Calculated properties

rhombohedral SnPS3 [No. 148] by LDA -> lowest optical phonon at the zone centre (negative if imaginary) 48.44 cm⁻¹
MgLaZn2Cd [I-4m2] by rSCAN (remark: doubtful: it includes the strain energy of another functional's geometry) -> formation energy -0.3 eV/atom
tetragonal NiCaPN [No. 129] by MACE-MPA-0 (machine-learned potential) -> bulk modulus 115 GPa
tetragonal Cd4KSb3 [No. 123] by r2SCAN -> density 5.685 g/cm³, mean distance to the nearest neighbour 3.030 Å, lattice constant a 4.701 Å, lattice constant c 11.29 Å, mean distance from the Cd site to its 9 nearest neighbours 3.211 Å
monoclinic AuRbO2 [No. 12], on the lattice of KAuO2 by TASK -> computed smallest direct gap 2.259 eV
tetragonal AlB2N2P [No. 119], at 5 GPa by PBEsol -> lowest optical phonon at the zone centre (negative if imaginary) 275.1 cm⁻¹, mean lattice thermal conductivity at 300 K 92.48 W/(m K), lattice thermal conductivity across the c axis at 300 K 104.1 W/(m K), mean lattice thermal conductivity at 300 K with a single isotope of each element 95.50 W/(m K)
rutile tin dioxide, at 10 GPa by PBEsol (remark: doubtful: the cell's symmetry or starting geometry may have kept it from a lower structure) -> mean lattice thermal conductivity at 300 K 31.77 W/(m K), lattice thermal conductivity across the c axis at 300 K 28.26 W/(m K), lattice thermal conductivity along the c axis at 300 K 38.80 W/(m K), mean lattice thermal conductivity at 300 K with a single isotope of each element 33.09 W/(m K) [measured: SnO2 (P42/mnm) at ambient pressure: thermal conductivity 30.3 W/(m K) (ceramic, 311 K, 98% SnO2, bulk density 6.62 g/cm3); SnO2 (rutile, P42/mnm) at ambient pressure: thermal conductivity 55 W/(m K) (in the basal plane); SnO2 (tetragonal, P42/mnm) at ambient pressure: thermal conductivity 51.4 W/(m K) (single crystal, along c, 298 K, laser flash)]
NaPbSb [P4/nmm] by LDA -> computed band gap 0.0 eV
WZrTi2N4 [Pmm2] by PBEsol -> elastic Debye temperature 662.4 K
monoclinic strontium metatantalate (SrTa2O6) [No. 12] by PBEsol -> lowest optical phonon at the zone centre (negative if imaginary) 102.6 cm⁻¹, mean lattice thermal conductivity at 300 K 6.648 W/(m K), mean lattice thermal conductivity at 300 K with a single isotope of each element 6.657 W/(m K)
tetragonal ordered Mg0.75Zn0.25O [No. 123], -4.5% uniaxial strain along [100] by rigid-ion Morse (force field) -> volume 9 Å³/atom
tetragonal FeRh2Hf [No. 123] by PBEsol+SOC (remark: not the ground state) -> magnetic moment 0.9 μB/atom
tetragonal ordered Sn0.6Si0.4 [No. 141] by AM05 -> density of states within about 0.2 eV of the Fermi level 0.090 states/eV per atom
rhombohedral InMg3Ba2 [No. 166] by SevenNet-0 (machine-learned potential) -> elastic constant C44 11.36 GPa, Poisson's ratio (Hill average) 0.294, longitudinal speed of sound in a polycrystal 3.155 km/s, transverse speed of sound in a polycrystal 1.706 km/s, elastic Debye temperature 176.6 K
tetragonal In2Sn3AgAu2 [No. 115] by PBEsol -> density 10.34 g/cm³, mean distance to the nearest neighbour 3.050 Å, lattice constant a 4.559 Å, lattice constant c 8.406 Å, mean distance from the Sn site to its 12 nearest neighbours 3.166 Å
orthorhombic strontium peroxide (SrO2) [No. 63], +0.75% uniaxial strain along [001] by r2SCAN -> computed band gap 3.0 eV
tetragonal Cu2AgPTe4 [No. 121] by PBEsol -> lowest optical phonon at the zone centre (negative if imaginary) 31.22 cm⁻¹, mean lattice thermal conductivity at 300 K 2.837 W/(m K), lattice thermal conductivity across the c axis at 300 K 3.027 W/(m K), lattice thermal conductivity along the c axis at 300 K 2.458 W/(m K), mean lattice thermal conductivity at 300 K with a single isotope of each element 2.862 W/(m K)
hexagonal PdPt [No. 187] by SOGGA -> density of states within about 0.2 eV of the Fermi level 1.990 states/eV per atom, mean Fermi velocity 2.815 10⁵ m/s, Drude plasma energy (mean over directions) 6.488 eV, Drude plasma energy (in the basal plane) 7.134 eV, Drude plasma energy (along c) 4.949 eV, resistivity times mean free path, ρλ (mean over directions) 4.697 10⁻¹⁶ Ω m²
monoclinic Al2Ga3InP6 [No. 8] by r2SCAN (remark: without LO-TO splitting) -> highest zone-center phonon 445 cm-1
hexagonal ordered Mg0.5Zn0.5O [No. 186], at 6 GPa by rigid-ion Morse (force field) -> volume 11 Å³/atom
monoclinic AlZn3 [No. 12], -1% biaxial strain in the (010) plane by r2SCAN (remark: doubtful: the k-mesh, or the interpolation on it, may be too coarse) -> energy relative to the unstrained cell 1.304 meV/atom, mean in-plane stress, positive in tension -1.196 GPa
L10 PtNi [No. 123] by HSE06 -> magnetic moment 0.8 μB/atom [measured: Ni0.5Pt0.5 (alloy, Fm-3m): saturation moment per atom 0.22 μB (average moment per atom)]
tetragonal RuNa2O2Cl4 [No. 139] by r²SCAN+D3(BJ) (remark: doubtful) -> hole mass (harmonic mean over directions) 2.197 m_e
thortveitite-type cadmium pyrovanadate by r2SCAN -> lattice constant a 7.058 Å, lattice constant b 9.063 Å, lattice constant c 5.006 Å, density 4.669 g/cm³, mean distance to the nearest neighbour 1.808 Å, β of the conventional cell 102.9 ° [measured: a = 7.088, b = 9.091, c = 4.963 Å (on the paper's own axes)]
tetragonal ScMgNS [No. 123] by PBEsol -> bulk modulus 125 GPa
monoclinic InNaRb2I4 [No. 10] by vdW-DF2 -> computed smallest direct gap 2.915 eV
tetragonal gallium monoxide (GaO) [No. 139] by HSE06 (remark: doubtful: it includes the strain energy of another functional's geometry) -> formation energy -1.6 eV/atom
tetragonal GaHfCo2 [No. 123], +1.5% biaxial strain in the (001) plane by PBEsol -> volume 13 Å³/atom
cubic sodium antimonide, -1% uniaxial strain along [001] by r2SCAN -> volume 26 Å³/atom [measured: unstrained Na3Sb (P63/mmc): volume 29.48 Å³/atom (diffraction)]
trigonal ZrGeC2 [No. 156] by PET-OMAD-S (machine-learned potential) -> formation energy 0.3 eV/atom
orthorhombic Al2CuAg [No. 25] by PBEsol -> resistivity at 300 K 8 μΩ cm
hexagonal TaMoWC3 [No. 174], on the lattice of WMoCrC3 by HSE06 -> density of states within about 0.2 eV of the Fermi level 0.241 states/eV per atom